crystal, space group, theory, result, expt.
monoclinic Ta2K3AsSe11, "Cc, no. 9", r2SCANh, length of lattice vector a 15.043 Å; cell parameter along the b axis 13.190 Å; unit-cell edge length c 10.055 Å; lattice angle β 100.08 degrees, -
CrB-type niobium monoboride, "Cmcm, no. 63", HSE06+D3, length of lattice vector a 3.240 Å; cell parameter along the b axis 8.600 Å; unit-cell edge length c 3.122 Å, "a = 3.297, b = 8.722, c = 3.165 Å (on the paper's own axes)"
β-disilver telluride, -, revPBE+D3, length of lattice vector a 7.960 Å; cell parameter along the b axis 4.345 Å; unit-cell edge length c 8.978 Å; lattice angle β 123.76 degrees, "a = 8.162, b = 4.467, c = 8.973 Å (monoclinic beta phase, P21/c setting, on the paper's own axes)"
tetragonal YNi2B2C (yttrium nickel borocarbide), "I4/mmm, no. 139", HSE06+D3, length of lattice vector a 3.506 Å; unit-cell edge length c 10.053 Å, a = 3.533 Å (298 K)